Relaxed structures from a DFT study of Au on Hf's site in HfSiO4 (I41/amd)

They can include metastable forms and reference structures, such as a clean host or a free molecule. Learned potentials proposed many of the starting structures, and made any amorphous part.

A periodic cell (AuHf15O64Si16, charge +2, net moment 1 μB), relaxed in HSE06 with forces of up to 0.19 eV/Å left:
96
Lattice="6.5812 -6.5812 5.9708 6.5812 6.5812 5.9708 -6.5812 -6.5812 5.9708" pbc="T T T"
O -1.166 -1.685 2.62
O 1.244 -1.649 2.678
Si 0.012 -1.658 3.726
Hf 3.28 1.628 3.745
O 3.35 -2.849 4.141
O 3.323 -0.434 4.163
O -0.036 -2.852 4.826
O -0.041 -0.456 4.815
Hf -0.014 -4.933 5.237
Si 3.332 -1.652 5.224
O 2.065 -4.863 5.626
O 4.487 -4.931 5.618
O 2.09 1.625 5.646
O 4.522 1.612 5.63
O -4.528 -4.887 5.651
O -2.097 -4.917 5.651
O 2.102 -1.658 6.296
O 4.519 -1.628 6.359
Si -3.313 -4.903 6.726
Si 3.282 -4.901 6.699
Hf 0.025 -1.657 6.676
Si 3.311 1.623 6.718
Hf 6.624 4.945 6.745
O 0.042 -6.138 7.13
O 6.578 -6.093 7.145
O -0.06 -3.706 7.145
O 6.501 -3.667 7.135
Au 6.385 -1.676 7.125
O 6.467 0.345 7.1
O 6.59 2.773 7.117
O 3.276 -6.124 7.749
O -3.291 -6.119 7.809
O -3.341 -3.681 7.806
O 3.306 -3.693 7.795
O 3.296 0.413 7.802
O 3.335 2.841 7.783
Hf 3.349 -8.222 8.136
Hf -3.251 -8.213 8.228
Si 0.004 -4.934 8.207
Si 6.569 -4.901 8.237
Si 6.548 1.58 8.219
Hf 3.21 -1.631 8.26
O 1.279 -8.367 8.534
O 1.192 -1.658 8.604
O 7.77 -1.668 8.594
O -1.186 -1.647 8.615
O -1.139 -8.089 8.682
O 5.264 -1.659 8.932
O -1.181 -5.009 9.322
O 1.218 -4.875 9.277
O 5.372 -4.879 9.317
O 7.789 -4.915 9.299
O 5.353 1.596 9.307
O 7.771 1.597 9.276
Si 0.116 -8.402 9.641
Hf 3.301 -4.894 9.678
Si 0.017 -1.649 9.715
Hf 3.266 1.654 9.707
Hf 9.859 1.661 9.701
Si 6.638 -1.658 9.82
O 3.415 -6.968 9.978
O 3.237 -9.412 10.084
O 9.916 -2.856 10.134
O 9.875 -0.44 10.127
O 3.249 -2.838 10.15
O 3.244 -0.42 10.153
O -0.071 -9.596 10.623
O 0.663 -7.133 10.688
O 0.014 -2.863 10.789
O 6.685 -2.874 10.844
O 0.027 -0.464 10.803
O 6.679 -0.43 10.827
Si 3.19 -8.13 11.037
Hf -0.026 -11.539 11.163
Hf 6.576 -4.955 11.222
Hf 0.024 -4.874 11.176
Si 3.302 -1.629 11.231
Si 9.912 -1.644 11.211
O 1.588 -7.773 11.608
O 4.494 -4.953 11.621
O 2.074 -4.938 11.608
O 4.149 -8.204 12.314
O 2.102 -1.642 12.319
O 4.537 -1.636 12.29
O 8.701 -1.646 12.263
O 11.135 -1.641 12.261
Si 3.281 -4.946 12.696
Hf 6.626 -1.65 12.721
O 6.573 -6.191 13.08
O 6.536 -3.752 13.129
O 3.208 -6.175 13.764
O 3.308 -3.731 13.778
Si 6.562 -4.988 14.176
Hf 3.399 -8.214 14.296
O 5.338 -5.068 15.23
O 7.786 -5.009 15.234

A periodic cell (AuHf15O64Si16, charge +1), relaxed in HSE06:
96
Lattice="6.5812 -6.5812 5.9708 6.5812 6.5812 5.9708 -6.5812 -6.5812 5.9708" pbc="T T T"
O -1.202 -1.646 2.666
O 1.202 -1.646 2.666
Hf 3.287 1.654 3.73
Si 0 -1.645 3.756
O 3.325 -2.859 4.13
O 3.327 -0.433 4.131
O 0 -2.859 4.824
O 0 -0.432 4.824
Hf 0 -4.953 5.229
Si 3.323 -1.646 5.194
O -4.517 -4.909 5.648
O -2.087 -4.927 5.638
O 2.088 -4.928 5.637
O 4.518 -4.91 5.647
O 2.088 1.635 5.636
O 4.518 1.619 5.647
O 2.157 -1.645 6.304
O 4.587 -1.648 6.285
Au 6.581 -1.649 6.279
Si -3.297 -4.923 6.72
Si 3.297 -4.924 6.719
Hf 0 -1.645 6.732
Si 3.297 1.632 6.719
Hf 6.582 4.936 6.766
O 0 -6.154 7.137
O 6.581 -6.064 7.144
O 0 -3.723 7.137
O 6.581 -3.623 7.088
O 6.581 0.333 7.087
O 6.581 2.775 7.144
O -3.302 -6.143 7.79
O 3.303 -6.143 7.79
O -3.289 -3.718 7.804
O 3.29 -3.719 7.804
O 3.291 0.427 7.804
O 3.302 2.851 7.789
Hf -3.315 -8.227 8.187
Hf 3.315 -8.227 8.188
Si 0 -4.937 8.204
Si 6.582 -4.831 8.219
Si 6.582 1.54 8.218
Hf 3.329 -1.646 8.269
O -1.23 -8.227 8.57
O 1.231 -8.227 8.57
O -1.206 -1.646 8.619
O 1.207 -1.646 8.619
O 5.271 -1.645 8.794
O 7.893 -1.645 8.794
O -1.201 -4.95 9.298
O 1.202 -4.95 9.297
O 5.368 -4.879 9.286
O 7.794 -4.879 9.287
O 5.368 1.588 9.285
O 7.794 1.588 9.286
Si 0 -8.226 9.549
Hf 3.293 -4.927 9.704
Si 0 -1.646 9.693
Si 6.582 -1.646 9.694
Hf 3.292 1.636 9.704
Hf 9.869 1.636 9.701
O 3.257 -9.439 10.101
O 3.255 -7.014 10.101
O 3.209 -2.869 10.149
O 9.955 -2.869 10.149
O 3.209 -0.422 10.148
O 9.955 -0.422 10.149
O 0 -9.437 10.69
O 0 -7.016 10.691
O 6.581 -2.856 10.805
O 0 -2.84 10.801
O 0 -0.452 10.8
O 6.581 -0.435 10.805
Hf 0.002 -11.607 11.188
Si 3.259 -8.227 11.165
Hf 6.581 -4.919 11.201
Hf 0.002 -4.848 11.189
Si 3.255 -1.645 11.203
Si 9.908 -1.646 11.204
O 2.064 -4.962 11.619
O 4.495 -4.946 11.608
O 1.994 -8.229 12.255
O 4.425 -8.227 12.275
O 2.051 -1.646 12.298
O 4.476 -1.645 12.262
O 8.687 -1.645 12.262
O 11.112 -1.646 12.298
Hf 6.581 -1.646 12.601
Si 3.285 -4.95 12.69
O 6.582 -6.151 13.108
O 6.582 -3.718 13.107
O 3.291 -6.154 13.774
O 3.28 -3.73 13.76
Hf 3.253 -8.227 14.238
Si 6.581 -4.935 14.174
O 5.381 -4.922 15.268
O 7.782 -4.922 15.268

A periodic cell (AuHf15O64Si16, net moment 1 μB), relaxed in HSE06 with forces of up to 0.13 eV/Å left:
96
Lattice="6.5812 -6.5812 5.9708 6.5812 6.5812 5.9708 -6.5812 -6.5812 5.9708" pbc="T T T"
O -1.212 -1.645 2.676
O 1.213 -1.645 2.676
Si 0 -1.645 3.75
Hf 3.291 1.653 3.733
O 3.344 -2.858 4.143
O 3.344 -0.433 4.143
O 0 -2.856 4.824
O 0 -0.435 4.823
Hf 0.001 -4.949 5.229
Si 3.347 -1.646 5.212
O -4.507 -4.931 5.641
O -2.084 -4.927 5.641
O 2.085 -4.927 5.641
O 4.508 -4.931 5.642
O 2.085 1.635 5.641
O 4.507 1.64 5.641
O 2.156 -1.646 6.301
O 4.585 -1.648 6.322
Au 6.581 -1.65 6.367
Si -3.296 -4.929 6.72
Si 3.296 -4.929 6.72
Hf 0.001 -1.645 6.723
Si 3.296 1.637 6.72
Hf 6.581 4.937 6.745
O 0 -6.144 7.138
O 0 -3.718 7.13
O 6.582 -3.728 7.068
O 6.582 0.441 7.069
O 6.582 -6.133 7.15
O 6.582 2.846 7.151
O -3.297 -6.145 7.792
O 3.297 -6.146 7.793
O -3.297 -3.722 7.801
O 3.297 -3.722 7.801
O 3.299 0.43 7.801
O 3.297 2.854 7.792
Hf -3.301 -8.227 8.195
Hf 3.302 -8.227 8.193
Si 0 -4.927 8.207
Si 6.582 -4.891 8.207
Si 6.582 1.602 8.207
Hf 3.333 -1.646 8.257
O -1.223 -8.225 8.556
O 1.224 -8.225 8.556
O -1.207 -1.646 8.613
O 1.208 -1.646 8.613
O 5.271 -1.646 8.807
O 7.893 -1.646 8.807
O -1.21 -4.92 9.285
O 1.21 -4.92 9.285
O 5.371 -4.91 9.288
O 7.792 -4.91 9.288
O 5.371 1.621 9.288
O 7.792 1.621 9.288
Si 0 -8.227 9.576
Hf 3.29 -4.928 9.703
Si 0 -1.646 9.692
Si 6.581 -1.645 9.704
Hf 3.289 1.637 9.703
Hf 9.873 1.637 9.704
O 3.239 -9.439 10.113
O 3.238 -7.015 10.114
O 3.217 -2.868 10.144
O 9.946 -2.868 10.144
O 3.218 -0.423 10.144
O 9.946 -0.423 10.144
O 0 -9.484 10.621
O 0 -6.975 10.629
O 6.581 -2.858 10.81
O 0 -2.845 10.79
O 0 -0.447 10.79
O 6.581 -0.432 10.81
Hf 0 -11.571 11.196
Si 3.235 -8.227 11.184
Hf 0 -4.885 11.199
Hf 6.582 -4.923 11.199
Si 3.261 -1.645 11.201
Si 9.903 -1.646 11.2
O 2.075 -4.941 11.612
O 4.497 -4.946 11.611
O 1.996 -8.229 12.293
O 4.426 -8.227 12.273
O 2.062 -1.645 12.296
O 4.482 -1.645 12.257
O 8.681 -1.645 12.256
O 11.102 -1.645 12.296
Hf 6.582 -1.646 12.628
Si 3.286 -4.944 12.69
O 6.582 -6.154 13.1
O 6.582 -3.728 13.11
O 3.283 -6.151 13.772
O 3.285 -3.727 13.763
Hf 3.248 -8.227 14.229
Si 6.582 -4.945 14.177
O 5.371 -4.954 15.255
O 7.792 -4.954 15.255

A periodic cell (AuHf15O64Si16, charge -1), relaxed in HSE06 with forces of up to 0.19 eV/Å left:
96
Lattice="6.5812 -6.5812 5.9708 6.5812 6.5812 5.9708 -6.5812 -6.5812 5.9708" pbc="T T T"
O -1.22 -1.647 2.673
O 1.22 -1.646 2.674
Si 0 -1.646 3.736
Hf 3.296 1.653 3.73
O 3.366 -2.857 4.166
O 3.367 -0.436 4.165
O 0.001 -2.862 4.805
O 0 -0.431 4.805
Hf -0.002 -4.952 5.224
Si 3.379 -1.646 5.248
O -4.504 -4.935 5.636
O -2.083 -4.928 5.641
O 2.084 -4.928 5.639
O 4.503 -4.935 5.634
O 2.084 1.636 5.639
O 4.505 1.643 5.634
O 2.143 -1.646 6.294
O 4.569 -1.646 6.409
Au 6.583 -1.645 6.626
Si -3.299 -4.931 6.719
Si 3.299 -4.93 6.718
Hf -0.001 -1.645 6.708
Si 3.299 1.638 6.717
Hf 6.584 4.936 6.729
O 6.581 -3.714 7.023
O 6.581 0.422 7.024
O 0.001 -6.131 7.144
O 0.001 -3.711 7.104
O 6.58 -6.125 7.15
O 6.581 2.833 7.151
O -3.297 -6.146 7.797
O 3.297 -6.145 7.797
O -3.302 -3.722 7.799
O 3.302 -3.723 7.799
O 3.303 0.431 7.799
O 3.299 2.852 7.796
Hf -3.279 -8.228 8.204
Hf 3.278 -8.228 8.21
Si 0 -4.907 8.199
Si 6.582 -4.877 8.186
Si 6.582 1.585 8.187
Hf 3.324 -1.645 8.267
O -1.218 -8.228 8.546
O 1.219 -8.228 8.545
O -1.205 -1.647 8.61
O 1.206 -1.647 8.608
O 5.254 -1.647 8.884
O 7.91 -1.646 8.885
O -1.224 -4.858 9.255
O 1.225 -4.858 9.254
O 5.371 -4.885 9.274
O 7.791 -4.885 9.275
O 5.37 1.593 9.274
O 7.792 1.593 9.275
Si 0 -8.228 9.626
Hf 3.284 -4.928 9.708
Si 0.001 -1.646 9.698
Hf 3.283 1.635 9.707
Hf 9.88 1.636 9.698
Si 6.582 -1.646 9.757
O 3.216 -9.44 10.136
O 3.216 -7.015 10.135
O 3.209 -2.872 10.151
O 9.955 -2.871 10.151
O 3.209 -0.421 10.151
O 9.954 -0.421 10.151
O -0.001 -9.553 10.516
O 0 -6.901 10.514
O 6.582 -2.865 10.847
O -0.001 -2.849 10.789
O -0.001 -0.443 10.789
O 6.582 -0.427 10.847
Hf 0.002 -11.508 11.152
Si 3.203 -8.227 11.217
Hf 0.003 -4.948 11.153
Hf 6.58 -4.922 11.196
Si 3.26 -1.646 11.205
Si 9.903 -1.646 11.206
O 2.077 -4.939 11.607
O 4.499 -4.946 11.612
O 4.439 -8.228 12.263
O 2.066 -1.646 12.302
O 4.483 -1.646 12.258
O 8.68 -1.646 12.26
O 11.097 -1.646 12.304
O 2.012 -8.227 12.377
Si 3.283 -4.943 12.69
Hf 6.58 -1.648 12.675
O 6.582 -6.162 13.076
O 6.582 -3.744 13.114
O 3.279 -6.152 13.769
O 3.284 -3.727 13.767
Hf 3.257 -8.227 14.233
Si 6.581 -4.966 14.171
O 5.357 -5.014 15.226
O 7.807 -5.014 15.225

A periodic cell (AuHf15O64Si16, charge -2, net moment 1 μB), relaxed in HSE06 with forces of up to 0.14 eV/Å left:
96
Lattice="6.5812 -6.5812 5.9708 6.5812 6.5812 5.9708 -6.5812 -6.5812 5.9708" pbc="T T T"
O -1.222 -1.647 2.671
O 1.223 -1.647 2.672
Si 0 -1.646 3.731
Hf 3.296 1.65 3.728
O 3.313 -2.857 4.147
O 3.313 -0.435 4.147
O 0 -2.869 4.791
O 0 -0.424 4.791
Hf -0.001 -4.944 5.226
Si 3.296 -1.646 5.237
O -4.498 -4.937 5.632
O -2.079 -4.93 5.645
O 2.08 -4.93 5.644
O 4.498 -4.937 5.631
O 2.08 1.637 5.644
O 4.498 1.644 5.631
O 2.041 -1.646 6.263
O 4.434 -1.646 6.378
Si -3.297 -4.931 6.717
Si 3.297 -4.931 6.716
Hf -0.001 -1.646 6.712
Au 6.582 -1.646 6.713
Si 3.297 1.638 6.716
Hf 6.583 4.936 6.721
O 0.001 -6.136 7.149
O 6.581 -3.795 7.056
O 0.001 -3.72 7.11
O 6.581 0.503 7.056
O 6.581 -6.189 7.171
O 6.581 2.897 7.171
O -3.297 -6.149 7.788
O 3.297 -6.148 7.788
O -3.291 -3.729 7.801
O 3.291 -3.73 7.801
O 3.292 0.438 7.801
O 3.298 2.855 7.788
Hf -3.283 -8.227 8.205
Hf 3.283 -8.227 8.209
Si 0 -4.914 8.209
Si 6.582 -4.933 8.196
Hf 3.325 -1.646 8.226
Si 6.582 1.641 8.196
O -1.221 -8.228 8.559
O 1.221 -8.228 8.559
O -1.21 -1.647 8.619
O 1.21 -1.647 8.618
O 5.242 -1.646 8.894
O 7.922 -1.646 8.894
O -1.229 -4.863 9.256
O 1.23 -4.863 9.255
O 5.37 -4.916 9.285
O 7.792 -4.916 9.286
O 5.37 1.624 9.285
O 7.792 1.623 9.287
Si 0 -8.228 9.651
Hf 3.285 -4.931 9.704
Si 0 -1.646 9.702
Hf 3.285 1.638 9.704
Hf 9.878 1.639 9.699
Si 6.582 -1.646 9.751
O 3.269 -9.439 10.118
O 3.269 -7.016 10.118
O 3.217 -2.876 10.148
O 9.946 -2.876 10.148
O 3.218 -0.416 10.148
O 9.946 -0.417 10.148
O 0 -9.568 10.509
O 0 -6.887 10.508
O 0 -2.856 10.785
O 6.582 -2.867 10.844
O 0 -0.437 10.785
O 6.582 -0.426 10.844
Hf 0.002 -11.485 11.179
Si 3.286 -8.227 11.207
Hf 0.002 -4.971 11.179
Hf 6.58 -4.93 11.197
Si 3.269 -1.646 11.194
Si 9.894 -1.646 11.195
O 2.084 -4.937 11.603
O 4.502 -4.944 11.616
O 4.541 -8.227 12.232
O 2.147 -8.227 12.347
O 2.074 -1.646 12.293
O 4.49 -1.646 12.254
O 8.674 -1.646 12.256
O 11.089 -1.646 12.294
Si 3.285 -4.943 12.688
Hf 6.58 -1.646 12.687
O 6.582 -6.153 13.081
O 6.582 -3.738 13.119
O 3.29 -6.145 13.772
O 3.284 -3.725 13.759
Hf 3.257 -8.227 14.193
Si 6.581 -4.959 14.179
O 5.352 -5.01 15.226
O 7.811 -5.01 15.226

A periodic cell (AuHf15O64Si16, charge -3), relaxed in HSE06 with forces of up to 0.12 eV/Å left:
96
Lattice="6.5812 -6.5812 5.9708 6.5812 6.5812 5.9708 -6.5812 -6.5812 5.9708" pbc="T T T"
O -1.229 -1.645 2.681
O 1.229 -1.646 2.682
Si 0 -1.641 3.732
Hf 3.298 1.659 3.73
O 3.29 -2.851 4.132
O 3.282 -0.426 4.129
O -0.001 -2.868 4.785
O 0 -0.41 4.78
Hf 0 -4.932 5.233
Si 3.234 -1.637 5.219
O -4.493 -4.93 5.628
O 4.494 -4.931 5.628
O 4.493 1.651 5.629
O -2.078 -4.919 5.653
O 2.078 -4.92 5.653
O 2.078 1.643 5.653
O 1.967 -1.641 6.223
O 4.331 -1.628 6.361
Si -3.299 -4.921 6.718
Si 3.299 -4.921 6.717
Hf 0 -1.639 6.725
Au 6.581 -1.648 6.721
Si 3.298 1.644 6.718
Hf 6.582 4.94 6.711
O 6.582 -3.893 7.073
O 0.001 -3.72 7.118
O 6.583 0.606 7.077
O 6.582 -6.257 7.216
O 0.001 -6.132 7.153
O 6.581 2.969 7.206
O -3.301 -6.142 7.781
O 3.301 -6.141 7.782
O -3.291 -3.725 7.806
O 3.292 -3.725 7.806
O 3.288 0.451 7.809
O 3.3 2.866 7.782
Hf -3.288 -8.219 8.203
Hf 3.288 -8.219 8.204
Si 6.582 -4.989 8.217
Si 0 -4.913 8.218
Hf 3.34 -1.637 8.2
Si 6.582 1.706 8.216
O -1.222 -8.219 8.564
O 1.223 -8.218 8.564
O -1.215 -1.639 8.626
O 1.216 -1.639 8.625
O 5.215 -1.638 8.931
O 7.948 -1.639 8.932
O -1.237 -4.857 9.252
O 1.238 -4.857 9.251
O 5.369 -4.933 9.304
O 7.794 -4.933 9.305
O 5.369 1.657 9.304
O 7.794 1.658 9.305
Si 0 -8.22 9.665
Hf 3.284 -4.922 9.704
Si 0 -1.64 9.704
Si 6.582 -1.639 9.741
Hf 3.284 1.646 9.704
Hf 9.879 1.646 9.702
O 3.293 -9.432 10.103
O 3.3 -7.007 10.1
O 3.215 -2.877 10.156
O 9.948 -2.876 10.156
O 3.215 -0.401 10.155
O 9.948 -0.401 10.155
O 0 -9.587 10.474
O 0 -6.858 10.481
O 0 -2.856 10.78
O 6.582 -2.861 10.843
O 0 -0.425 10.782
O 6.582 -0.416 10.842
Hf 0.001 -11.462 11.204
Si 3.348 -8.218 11.189
Hf 0.001 -4.982 11.209
Hf 6.581 -4.927 11.201
Si 3.273 -1.639 11.188
Si 9.89 -1.638 11.189
O 2.089 -4.93 11.6
O 4.504 -4.939 11.624
O 4.614 -8.222 12.195
O 2.25 -8.21 12.331
O 2.081 -1.639 12.291
O 4.494 -1.638 12.252
O 8.669 -1.638 12.252
O 11.082 -1.638 12.291
Si 3.284 -4.937 12.689
Hf 6.581 -1.638 12.689
O 6.582 -6.139 13.085
O 6.582 -3.726 13.125
O 3.293 -6.131 13.779
O 3.282 -3.715 13.753
Hf 3.241 -8.219 14.169
Si 6.582 -4.947 14.187
O 5.345 -5.006 15.221
O 7.818 -5.005 15.221

A periodic cell (AuHf15O64Si16, charge +3), relaxed in DD-RSH-CAM with forces of up to 0.50 eV/Å left:
96
Lattice="6.5812 -6.5812 5.9708 6.5812 6.5812 5.9708 -6.5812 -6.5812 5.9708" pbc="T T T"
O -1.199 -1.655 2.66
O 1.212 -1.638 2.669
Si -0.001 -1.648 3.732
Hf 3.29 1.625 3.744
O 3.376 -2.841 4.15
O 3.362 -0.444 4.166
O -0.008 -2.832 4.838
O -0.014 -0.463 4.83
Hf -0.007 -4.915 5.247
Si 3.419 -1.649 5.22
O 2.086 -4.884 5.638
O 4.5 -4.928 5.627
O 2.107 1.618 5.649
O 4.529 1.618 5.638
O -4.514 -4.899 5.653
O -2.1 -4.899 5.658
O 2.201 -1.656 6.306
O 4.625 -1.615 6.356
Si -3.309 -4.903 6.734
Si 3.3 -4.91 6.706
Hf 0.145 -1.656 6.671
Si 3.321 1.624 6.72
Hf 6.611 4.969 6.753
O 0.033 -6.126 7.127
O 6.58 -6.045 7.139
O -0.015 -3.707 7.146
O 6.486 0.356 7.145
O 6.586 2.779 7.125
O 6.567 -3.606 7.156
Au 6.47 -1.625 7.173
O -3.297 -6.12 7.807
O 3.299 -6.117 7.772
O -3.334 -3.699 7.829
O 3.327 -3.697 7.789
O 3.33 0.411 7.796
O 3.327 2.832 7.79
Hf 3.309 -8.227 8.142
Hf -3.275 -8.219 8.209
Si 0.013 -4.932 8.206
Si 6.582 -4.877 8.244
Si 6.558 1.619 8.245
Hf 3.226 -1.636 8.259
O 1.228 -8.343 8.523
O -1.175 -8.121 8.632
O 1.231 -1.652 8.618
O -1.129 -1.645 8.585
O 7.796 -1.633 8.596
O 5.415 -1.698 8.745
O -1.17 -4.98 9.313
O 1.214 -4.88 9.284
O 5.381 -4.884 9.31
O 7.787 -4.902 9.307
O 5.363 1.631 9.315
O 7.772 1.614 9.293
Si 0.05 -8.439 9.596
Hf 3.3 -4.906 9.688
Si 0.042 -1.639 9.709
Hf 3.267 1.644 9.712
Hf 9.874 1.661 9.702
Si 6.675 -1.655 9.834
O 3.211 -6.988 10.024
O 3.116 -9.419 10.088
O 3.31 -2.829 10.125
O 9.922 -2.846 10.147
O 9.892 -0.45 10.141
O 3.314 -0.446 10.125
O -0.1 -9.635 10.56
O 0.483 -7.177 10.694
O 6.665 -2.869 10.824
O 0.019 -2.842 10.781
O 0.025 -0.466 10.798
O 6.636 -0.427 10.803
Si 3.048 -8.169 11.049
Hf -0.015 -11.55 11.143
Hf 6.58 -4.966 11.226
Hf 0.019 -4.834 11.165
Si 3.308 -1.637 11.22
Si 9.913 -1.644 11.226
O 1.284 -7.83 11.645
O 2.067 -4.955 11.622
O 4.48 -4.976 11.62
O 3.953 -8.215 12.322
O 2.098 -1.641 12.286
O 4.52 -1.644 12.281
O 8.693 -1.639 12.26
O 11.122 -1.641 12.281
Si 3.277 -4.959 12.703
Hf 6.599 -1.645 12.716
O 6.598 -6.195 13.076
O 6.544 -3.771 13.12
O 3.212 -6.17 13.784
O 3.299 -3.741 13.772
Si 6.571 -4.999 14.171
Hf 3.463 -8.219 14.322
O 5.353 -5.092 15.217
O 7.789 -5.04 15.226

A periodic cell (AuHf15O64Si16, charge +2, net moment 1 μB), relaxed in DD-RSH-CAM with forces of up to 0.13 eV/Å left:
96
Lattice="6.5812 -6.5812 5.9708 6.5812 6.5812 5.9708 -6.5812 -6.5812 5.9708" pbc="T T T"
O -1.157 -1.678 2.618
O 1.239 -1.645 2.68
Si 0.012 -1.656 3.725
Hf 3.284 1.629 3.742
O 3.346 -2.837 4.148
O 3.331 -0.444 4.168
O -0.03 -2.843 4.824
O -0.035 -0.464 4.815
Hf -0.014 -4.931 5.239
Si 3.34 -1.651 5.232
O 2.073 -4.866 5.626
O 4.481 -4.924 5.616
O 2.1 1.619 5.644
O 4.516 1.612 5.631
O -4.518 -4.886 5.654
O -2.102 -4.914 5.654
O 2.109 -1.655 6.295
O 4.517 -1.633 6.37
Si -3.311 -4.902 6.728
Si 3.284 -4.898 6.697
Hf 0.038 -1.658 6.677
Si 3.313 1.62 6.716
Hf 6.625 4.951 6.747
O 0.038 -6.128 7.136
O 6.579 -6.077 7.143
O -0.047 -3.714 7.148
O 6.484 -3.653 7.15
Au 6.366 -1.671 7.142
O 6.462 0.338 7.116
O 6.591 2.764 7.118
O 3.285 -6.114 7.743
O -3.291 -6.113 7.809
O -3.337 -3.689 7.808
O 3.304 -3.698 7.794
O 3.296 0.417 7.8
O 3.334 2.83 7.779
Hf 3.35 -8.223 8.13
Hf -3.249 -8.213 8.225
Si 0.006 -4.933 8.211
Si 6.568 -4.891 8.233
Si 6.548 1.576 8.217
Hf 3.192 -1.63 8.256
O 1.275 -8.365 8.528
O 1.184 -1.656 8.61
O 7.744 -1.664 8.596
O -1.182 -1.648 8.616
O -1.126 -8.108 8.679
O 5.261 -1.655 8.961
O -1.172 -4.997 9.323
O 1.212 -4.88 9.281
O 5.38 -4.883 9.314
O 7.78 -4.909 9.295
O 5.362 1.599 9.304
O 7.762 1.595 9.275
Si 0.125 -8.41 9.637
Hf 3.3 -4.898 9.678
Si 0.012 -1.648 9.716
Hf 3.267 1.657 9.709
Hf 9.86 1.662 9.696
Si 6.647 -1.656 9.834
O 3.41 -6.971 9.966
O 3.239 -9.402 10.07
O 3.251 -2.831 10.148
O 9.911 -2.848 10.134
O 9.878 -0.447 10.128
O 3.247 -0.428 10.151
O -0.054 -9.605 10.606
O 0.663 -7.163 10.691
O 0.014 -2.855 10.787
O 6.683 -2.868 10.847
O 0.02 -0.468 10.8
O 6.678 -0.434 10.834
Si 3.173 -8.126 11.02
Hf -0.023 -11.536 11.162
Hf 6.575 -4.957 11.223
Hf 0.026 -4.867 11.182
Si 3.299 -1.63 11.229
Si 9.911 -1.644 11.209
O 1.591 -7.786 11.582
O 4.487 -4.953 11.624
O 2.079 -4.944 11.613
O 4.107 -8.202 12.305
O 2.106 -1.64 12.315
O 4.526 -1.637 12.285
O 8.709 -1.644 12.26
O 11.129 -1.642 12.257
Si 3.281 -4.947 12.698
Hf 6.625 -1.649 12.725
O 6.575 -6.186 13.082
O 6.544 -3.767 13.127
O 3.216 -6.166 13.767
O 3.305 -3.737 13.776
Si 6.565 -4.992 14.178
Hf 3.4 -8.214 14.296
O 5.348 -5.065 15.229
O 7.784 -5.017 15.232

A periodic cell (AuHf15O64Si16, charge +1), relaxed in DD-RSH-CAM with forces of up to 0.20 eV/Å left:
96
Lattice="6.5812 -6.5812 5.9708 6.5812 6.5812 5.9708 -6.5812 -6.5812 5.9708" pbc="T T T"
O -1.195 -1.646 2.667
O 1.196 -1.646 2.668
Hf 3.287 1.655 3.729
Si 0 -1.646 3.757
O 3.327 -2.851 4.133
O 3.328 -0.44 4.133
O 0 -2.851 4.824
O 0 -0.44 4.824
Hf -0.001 -4.953 5.23
Si 3.331 -1.646 5.195
O -4.511 -4.912 5.649
O -2.094 -4.926 5.638
O 2.095 -4.926 5.637
O 4.511 -4.912 5.648
O 2.095 1.634 5.637
O 4.511 1.621 5.648
O 2.178 -1.645 6.308
O 4.606 -1.647 6.267
Au 6.582 -1.648 6.258
Si -3.297 -4.924 6.719
Si 3.298 -4.924 6.718
Hf 0 -1.645 6.734
Si 3.298 1.632 6.718
Hf 6.583 4.935 6.768
O 0.001 -6.145 7.141
O 6.581 -6.057 7.142
O 0.001 -3.729 7.142
O 6.581 -3.621 7.081
O 6.581 0.331 7.08
O 6.581 2.767 7.143
O -3.302 -6.136 7.788
O 3.302 -6.135 7.788
O -3.295 -3.725 7.801
O 3.295 -3.725 7.802
O 3.296 0.434 7.802
O 3.302 2.844 7.788
Hf -3.317 -8.227 8.186
Hf 3.317 -8.227 8.189
Si 0 -4.936 8.208
Si 6.582 -4.823 8.209
Si 6.582 1.532 8.209
Hf 3.336 -1.646 8.271
O -1.225 -8.227 8.574
O 1.226 -8.227 8.574
O -1.201 -1.646 8.622
O 1.201 -1.646 8.622
O 5.276 -1.646 8.8
O 7.887 -1.646 8.801
O -1.194 -4.952 9.3
O 1.194 -4.952 9.3
O 5.378 -4.875 9.28
O 7.784 -4.875 9.28
O 5.378 1.585 9.28
O 7.784 1.585 9.28
Si 0 -8.226 9.544
Hf 3.295 -4.925 9.703
Si 0 -1.646 9.693
Si 6.582 -1.646 9.696
Hf 3.295 1.634 9.703
Hf 9.868 1.635 9.7
O 3.255 -9.433 10.103
O 3.254 -7.021 10.104
O 3.211 -2.861 10.149
O 9.952 -2.861 10.149
O 3.211 -0.43 10.149
O 9.952 -0.431 10.149
O 0 -9.416 10.702
O 0 -7.037 10.703
O 0 -2.833 10.799
O 6.582 -2.847 10.808
O 0 -0.459 10.798
O 6.582 -0.444 10.808
Hf 0.001 -11.615 11.195
Si 3.251 -8.227 11.165
Hf 6.581 -4.919 11.201
Hf 0.001 -4.84 11.195
Si 3.256 -1.646 11.204
Si 9.908 -1.646 11.204
O 2.071 -4.96 11.62
O 4.487 -4.947 11.609
O 1.976 -8.228 12.237
O 4.404 -8.227 12.278
O 2.058 -1.646 12.296
O 4.468 -1.645 12.263
O 8.696 -1.645 12.264
O 11.105 -1.646 12.297
Hf 6.581 -1.645 12.6
Si 3.284 -4.949 12.69
O 6.582 -6.143 13.113
O 6.582 -3.727 13.111
O 3.286 -6.148 13.772
O 3.28 -3.737 13.759
Hf 3.246 -8.227 14.24
Si 6.581 -4.936 14.179
O 5.388 -4.921 15.271
O 7.775 -4.92 15.271
